Within PBE+U, VNiCuF$_{6}$ in P4$_{2}$nm is found to have a volume per atom of 12.3 Å^3/atom.
Y2GeSiO7 in Cm was studied in r²SCAN, where its volume per atom equals 13.6 Å^3/atom.
Ni$_{3}$IrRu$_{4}$ in Fmm2 ((010)-plane biaxial strain: -2%) was studied in PET-OMat-S (machine-learned potential), where its volume per atom equals 12.6 Å^3/atom.
Pb3Hf2ZrO9 in P4/mmm was studied in SevenNet-l3i5 (machine-learned potential), where its volume per atom equals 14.5 Å^3/atom.
Within vdW-DF-cx, Zn$_{2}$Mg$_{5}$Se$_{7}$ in Immm is found to have a volume per atom of 20.6 Å^3/atom.
Within revPBE, NbZrN$_{2}$ in P4/mmm ((001)-plane biaxial strain: -4.5%) is found to have a volume per atom of 10.8 Å^3/atom.
V2SeS in P-6m2 was studied in MACE-MPA-0 (machine-learned potential) (remark: not the ground state; doubtful: it relaxed to a cell whose proportions differ from the given one's by over 8%), where its volume per atom equals 14.7 Å^3/atom.
Experiment gives BiAgLi2 (F-43m) a volume of 19.10 Å³/atom (diffraction). Within MACE-MPA-0 (machine-learned potential), BiAgLi$_{2}$ in Cmcm is found to have a volume per atom of 21.7 Å^3/atom.
Cd3HgS3Se in Pm was studied in PET-OMat-S+D3(BJ) (machine-learned potential), where its volume per atom equals 26.2 Å^3/atom.
Experiment gives Sb (R-3m) at ambient pressure a volume of 29.99 Å³/atom (78 K, diffraction). rhombohedral Sb (at a pressure of 3 GPa) was studied in PET-OMAD-S (machine-learned potential), where its volume per atom equals 27.9 Å^3/atom.
ordered ZnS$_{0.6}$Se$_{0.4}$ in R3m was studied in DFT-LDA, where its volume per atom equals 19.9 Å^3/atom.
Ba2NaRuO6 in Fm-3m was studied in GGA-PBE, where its volume per atom equals 14.4 Å^3/atom.